We ran r2SCAN+D4 on LiBaB9O15 (R-3c) and found that its formation energy from the elements is -2.72 eV atom⁻¹. When Al3 Pd2 Sm1 (P6/mmm) is measured, the volume is 17.76 Å³/atom (diffraction). When Al3 Pd2 Sm1 (#191) is calculated with vdW-DF3-opt2, the volume is 17.8 Å3/atom. When Fe3 Si1 (Fm-3m) is measured, the saturation moment per atom is 1.2 μB (DO3, extrapolated to 0 K). We ran HSE06 on Fe3 Si1 (#225) (remark: in its own antiferromagnetic order) and found that its magnetic moment is 0.00 μB/atom. When MnSi (P213) is measured, a = 4.557 Å (cubic). When B20 MnSi is calculated with vdW-DF-cx, the length of lattice vector a is 4.488 Å.